DFT results

formula; symmetry; experiment; method; mean atomic volume [Å³/atom]
orthorhombic silicon diselenide; Ibam; volume = 28.28 Å³/atom (diffraction); rev-vdW-DF2; 27.8
barium gadolinium indium selenide Ba2GdInSe5; Cmc21; volume = 29.57 Å³/atom (153 K, diffraction); r²SCAN+D3; 29.9
sulvanite copper niobium selenide; P-43m; -; RPBE; 24.8
rock-salt CsF; Fm-3m; volume = 27.11 Å³/atom (diffraction); RPBE; 31.6
BSb (boron antimonide); F-43m; -; BLYP; 19.2
Th3P4-type La3Se4; -; volume = 26.45 Å³/atom (diffraction); r2SCAN meta-GGA; 26.9
cobalt titanium silicide Co2TiSi; Fm-3m; -; B3LYP; 12.1
AuCl3; P21/c; volume = 26.81 Å³/atom (diffraction); r²SCAN0; 28.4
rock salt rubidium hydride; Fm-3m; volume = 27.50 Å³/atom (diffraction); r²SCAN+D3; 26.3
intermetallic PtPb; P63/mmc; volume = 21.49 Å³/atom (diffraction); DFT (PBEsol); 21.9
1T-SnSe2; P-3m1; volume = 25.64 Å³/atom (diffraction); revPBE+D3; 24.7
geikielite (MgTiO3); R-3; volume = 10.26 Å³/atom (diffraction); PET-OMATPES (a learned potential that was trained on r²SCAN), at its own relaxed structure and not DFT's; 10.2
K4Ge(P2S6)2; C2/c; volume = 25.91 Å³/atom (293 K, diffraction); r²SCAN+rVV10; 25.3
HfAu2; I4/mmm; -; SCAN; 17.8
MgCu2-type CePt2; -; -; revPBE; 19.9
Nd2Te3 (neodymium(III) telluride); Pnma; volume = 31.72 Å³/atom (153 K, diffraction); r²SCAN+rVV10; 32.5
rhombohedral gallium fluoride; -; volume = 11.77 Å³/atom (293 K, diffraction); RPBE; 13.3
7M weberite calcium pyrotantalate; -; Ca2Ta2O7 (Fd-3m): volume = 12.67 Å³/atom (diffraction); DFT (PBE); 13.2
C15 HfV2; Fd-3m; volume = 16.97 Å³/atom (diffraction); r²SCAN0; 17.7
tetragonal diiron boride; I4/mcm; volume = 9.24 Å³/atom (diffraction); revTPSS; 8.8
CuSO4·5H2O; P-1; volume = 8.55 Å³/atom (295 K, diffraction); BLYP; 9.7
tetragonal dimanganese boride; -; volume = 9.29 Å³/atom (diffraction); PBE+D3; 8.7
chlorargyrite (silver chloride); -; volume = 21.33 Å³/atom (diffraction); B3LYP; 23.4
intermetallic Pd2ZrGa; Fm-3m; -; LAK; 17.3